Computed values

Au4SrAs2 (space group R-3m); DFT (PBEsol); volume: 20 Å³ per atom
monoclinic SrMgAg2AlIn (space group C2/m); DFT (r2SCAN); volume: 24 Å³ per atom
tetragonal MnFe2Al3 (space group P4/mmm), at 4 GPa; DFT (PBEsol); lowest optical phonon at the zone centre (negative if imaginary): 179.4 cm⁻¹
ScGa2 (space group P21/m); HISS; volume: 18 Å³ per atom [experiment: ScGa2 (Imma): volume 18.06 Å³/atom (diffraction)]
tetragonal MoFe2GaN (space group P4/mmm); DFT (PBEsol) (remark: without LO-TO splitting); highest zone-center phonon frequency: 608 cm⁻¹
hexagonal Au2Al (space group P63/mmc); DFT (PBEsol); density of states within about 0.2 eV of the Fermi level: 0.293 states/eV per atom
orthorhombic Ag3Cu5 (space group Cmmm); hybrid DFT (HSE06); density of states within about 0.4 eV of the Fermi level: 0.239 states/eV per atom; highest zone-centre vibration of the computed cell: 198.7 cm⁻¹
tetragonal HgZn4SSe4 (space group I-4m2); hybrid DFT (HSE06); density: 5.693 g/cm³; mean distance to the nearest neighbour: 2.461 Å; lattice constant a: 4.046 Å; lattice constant c: 28.87 Å; mean distance from the Hg site to its 4 nearest neighbours: 2.644 Å
zircon-type bismuth orthovanadate, -0.8% biaxial strain in the (001) plane; DFT (r2SCAN); energy relative to the unstrained cell: 1.134 meV/atom; mean in-plane stress, positive in tension: -1.626 GPa
orthorhombic MgSbS (space group Pmn21); DFT (r2SCAN); formation energy: -0.7 eV per atom
Sn4SiGe5 (space group Cm); r2SCAN+SOC; volume: 27 Å³ per atom
tetragonal gallium(III) antimonide (space group P42/mnm); DFT (PBEsol) (remark: without LO-TO splitting); highest zone-center phonon frequency: 230 cm⁻¹ [experiment: GaSb (F-43m): highest zone-centre phonon 226 cm⁻¹ (by Raman scattering, on a bulk sample)]
Ti2W3C2N3 (space group P3m1); hybrid DFT (HSE06); volume: 10 Å³ per atom
trigonal vanadium(IV) telluride (space group P-3m1), +2.4% shear strain between [1-100] and [0001]; HSE06+D3(BJ); net magnetic moment: 0.5 μB per atom
tetragonal CoNi5Al2 (space group I4/mmm); PBEsol+SOC; density of states within about 0.4 eV of the Fermi level: 1.059 states/eV per atom; largest spin moment on one atom: 1.210 μB; largest orbital moment on one atom, in size: 0.078 μB
trigonal SrCuO6I (space group P312), +0.75% uniaxial strain along [1-100]; hybrid DFT (HSE06) (remark: doubtful: two programs disagree under PBEsol); net magnetic moment: 0.2 μB per atom
wurtzite zinc monoxide (space group P63mc); DFT (r2SCAN); lattice constant a: 3.239 Å; lattice constant c: 5.231 Å; density: 5.688 g/cm³; mean distance to the nearest neighbour: 1.975 Å; mean distance from Zn to its 4 nearest neighbours: 1.976 Å [experiment: a = 3.252, c = 5.203 Å, density 5.61 g/cm³ (zincite)]
trigonal HfZrTiSe6 (space group P312); BEEF-vdW; shear modulus (Hill average): 14.05 GPa; Young's modulus (Hill average): 34.30 GPa; highest zone-centre vibration of the computed cell: 247.1 cm⁻¹; energy of mixing from HfTi2Se6 and HfZr2Se6 in the P-31m structure: 7.238 meV/atom; Poisson's ratio (Hill average): 0.221
orthorhombic ScW5 (space group Cmmm); PET-OMAD-S (machine-learned potential); volume: 16 Å³ per atom
monoclinic Ba4Zn2Sb3P (space group Cm); PET-MAD-S 1.6 (machine-learned potential); formation energy: -1.1 eV per atom
rhombohedral Ag2SiTeO6 (space group R3); r2SCAN+rVV10; mean electron effective mass: 0.31 electron masses
rhombohedral Cd2InGa3O8 (space group R-3m); DSH; calculated band gap: 4.1 eV
orthorhombic Ta2NbAsP2 (space group Amm2); TM; formation energy: -0.9 eV per atom
tetragonal Ti2Ga (space group I4/mmm); DFT (r2SCAN); density of states within about 0.2 eV of the Fermi level: 0.550 states/eV per atom; mean Fermi velocity: 3.564 10⁵ m/s; Drude plasma energy (mean over directions): 3.662 eV; Drude plasma energy (in the basal plane): 4.323 eV; Drude plasma energy (along c): 1.690 eV; resistivity times mean free path, ρλ (mean over directions): 15.06 10⁻¹⁶ Ω m²
monoclinic VRh (space group P2/m), -1% biaxial strain in the (001) plane; hybrid DFT (HSE06) (remark: without LO-TO splitting); highest zone-center phonon frequency: 308 cm⁻¹
Y2InP (space group R-3m); SevenNet-l3i5 (machine-learned potential); elastic constant C44: 50.99 GPa; Poisson's ratio (Hill average): 0.291; longitudinal speed of sound in a polycrystal: 4.601 km/s; transverse speed of sound in a polycrystal: 2.496 km/s; elastic Debye temperature: 279.7 K
orthorhombic Al4As3Sb (space group Pmm2), at 3 GPa; DSH; calculated smallest direct gap: 1.520 eV
tetragonal Li2CaOSe (space group P4/mmm); SevenNet-l3i5 (machine-learned potential); lowest optical phonon at the zone centre (negative if imaginary): -39.60 cm⁻¹
rhombohedral AlRhF6 (space group R-3), -3% uniaxial strain along [1-100]; B3PW91; calculated band gap: 4.5 eV
LaLuV2O8 (space group I-4m2); DFT (r2SCAN); lowest optical phonon at the zone centre (negative if imaginary): 76.83 cm⁻¹
tetragonal Ti5Co (space group P4/mmm); DFT (PBEsol); lowest optical phonon at the zone centre (negative if imaginary): 99.75 cm⁻¹
trigonal SrRuTeO6 (space group P312), -0.8% uniaxial strain along [0001]; hybrid DFT (HSE06); mean transverse strain: 0.121 %